Computed values

SevenNet-l3i5 (machine-learned potential) gives ordered HgSe₀.₅Te₀.₅ (P2) a modulus of rigidity (Hill average) of 5.65 GPa and a Young's modulus (Voigt–Reuss–Hill average) of 13.81 GPa.
MACE-MPA-0 (machine-learned potential) gives SrCaSn2O6 (Fm-3m) an atomic volume of 14 Å³/atom.
PBE predicts that ZnCoTe2 (Pmmm) (remark: doubtful: it includes the strain energy of another functional's geometry) has a heat of formation of 0.2 eV atom⁻¹.
Experiment gives HoBi (Fm-3m) a volume of 30.20 Å³/atom (diffraction). PBEsol predicts that rock-salt holmium bismuthide (remark: not the ground state) has an atomic volume of 31 Å³/atom.